Compound, Space group, System, Theory, Remark, Result, measured
L12-ordered AgCu₃, -, -, DFT (r2SCAN), -, volume 12.9 Å³ per atom, -
Ti₂Ir₃Ru₃, P-3m1, -, hybrid DFT (HSE06), -, elastic constant C33 505.6 GPa; elastic constant C44 105.8 GPa; Poisson's ratio (Hill average) 0.305; longitudinal speed of sound in a polycrystal 5.700 km/s; transverse speed of sound in a polycrystal 3.019 km/s; elastic Debye temperature 416.4 K, -
9R-barium metasilicate, -, -, rigid-ion Morse (force field), -, elastic constant C44 49.83 GPa; Poisson's ratio (Hill average) 0.300; longitudinal speed of sound in a polycrystal 6.277 km/s; transverse speed of sound in a polycrystal 3.352 km/s; elastic Debye temperature 482.7 K, -
CdSc₂O₄, Fd-3m, P = 4 GPa, GW (G0W0 from PBE), -, theoretical smallest direct gap 4.404 eV, -
Ca₂HfTiO₆, P4/mbm, -, hybrid DFT (HSE06), -, energy relative to the I4/m order 5.185 meV/atom, -
CaLaNi₂Si₄, Amm2, -, DFT-PBEsol, -, volume 17.0 Å³ per atom, -
V₄TiC₅, R-3m, -, hybrid DFT (HSE06), -, formation energy -0.67 eV per atom, -
Ta₂Mo₂S₇Te, P3m1, under uniaxial strain of -0.5% in the [1-100] direction, r²SCAN+D3(BJ), -, mean transverse strain 0.099 %, -
NbRu₂Al₃, P4/mmm, shear strain of +3.38% between the [001] and [100] directions, WC, -, density of states within about 0.2 eV of the Fermi level 0.741 states/eV per atom; energy relative to the unstrained cell 6.209 meV/atom; shear stress 4.107 GPa, -
Y₂AsBi, P4/mmm, -, DFT (r2SCAN), -, density of states within about 0.2 eV of the Fermi level 0.081 states/eV per atom, -
KAg₃HfTe₄, P-43m, -, DFT-PBEsol, -, lowest optical phonon at the zone centre (negative if imaginary) 37.64 cm⁻¹; mean electronic relative permittivity 6.142; long-wavelength refractive index (mean over directions) 2.478; birefringence (extraordinary less ordinary index) 0.000, -
La₃CuO₆, P2/m, -, DFT (r2SCAN), -, transverse speed of sound in a polycrystal 2.883 km/s; elastic Debye temperature 391.1 K, -
C₂H₆Cl₅SeTa, Cmc2₁, +1% biaxial strain parallel to (001), rVV10, doubtful, mean electron effective mass 4.46 electron masses, -
Zr₂Al₃, Fdd2, -3% biaxial (001) strain at constant perpendicular cell length, MS-B86bl, -, reflectance at 589 nm 51.35 %; refractive index at 589 nm 3.571; extinction coefficient at 589 nm 2.910; refractive index at 193 nm 1.655; extinction coefficient at 193 nm 2.734, -
Fe2CoB2, P4/mbm, -, DFT (LDA), doubtful: it relaxed to a cell whose proportions differ from the given one's by over 8%, elastic constant C13 290.6 GPa; elastic constant C33 489.6 GPa; elastic constant C44 221.5 GPa; largest spin moment on one atom 0.086 μB; Poisson's ratio (Hill average) 0.303; longitudinal speed of sound in a polycrystal 8.189 km/s, -
Al₃In₃N₃P₂As, P1, -, DFT (r2SCAN), -, formation energy -0.50 eV per atom, -
ZrRhGa, P6₃/mmc, -, DFT-PBEsol, -, volume 16.0 Å³ per atom, -
Ca₂YRuO₆, C2/m, using the Ca₂ScRuO₆ cell parameters, hybrid DFT (HSE06), -, net magnetic moment 0.30 μB per atom, -
zinc antimonate (ZnSb₂O₆), C2/m, -, DFT (LDA), -, volume 12.0 Å³ per atom, ZnSb2O6 (P42/mnm): volume = 11.19 Å³/atom (diffraction)
ScB₂N₃, Amm2, -, HLE16, doubtful, hole mass (harmonic mean over directions) 2.010 m_e, -
Mn₂C, I4/mcm, -, MACE-MPA-0 (machine-learned potential), -, volume 8.2 Å³ per atom, -
Ag₃InSnBi, R3, shear strain of +3% between the [0001] and [1-100] directions, DFT (r2SCAN), -, density of states within about 0.2 eV of the Fermi level 0.344 states/eV per atom, -
Cs₂CrF₅, P4/mmm, -, DFT (r2SCAN), doubtful, hole mass (harmonic mean over directions) 7.684 m_e, -
Cd2SnGeP3As, Cm, -, DFT-PBEsol, -, volume 24.3 Å³ per atom, -
Cd₄Sb₂Te, I4/mmm, -, DFT (r2SCAN), -, formation energy 0.22 eV per atom, -
NbZrB₂, Amm2, -, DFT (r2SCAN), -, formation energy -0.79 eV per atom, -
AgIn₅, I4/mcm, P = 3 GPa, DFT (LDA), doubtful, density of states within about 0.4 eV of the Fermi level 0.361 states/eV per atom, -
Cu₆Ga, R-3m, -, DFT (r2SCAN), -, density 9.013 g/cm³; mean distance to the nearest neighbour 2.467 Å; lattice constant a 4.063 Å; lattice constant c 17.43 Å; mean distance from the Ga site to its 14 nearest neighbours 2.663 Å, -
Nb₂MoAl, Fm-3m, -, DFT-PBEsol, -, density of states within about 0.4 eV of the Fermi level 0.881 states/eV per atom, -
PtZn₂Ge, P6₃/mmc, -3% biaxial strain parallel to (0001), DFT (LDA), -, density of states within about 0.2 eV of the Fermi level 0.221 states/eV per atom, -
CoAgCu3, R3m, -1% biaxial strain in the (0001) plane, DFT (r2SCAN), -, net magnetic moment 0.36 μB per atom, -
NaFeAlH₆, P312, -1.5% biaxial strain parallel to (0001), DFT-PBEsol, doubtful, hole mass (harmonic mean over directions) 7.737 m_e, -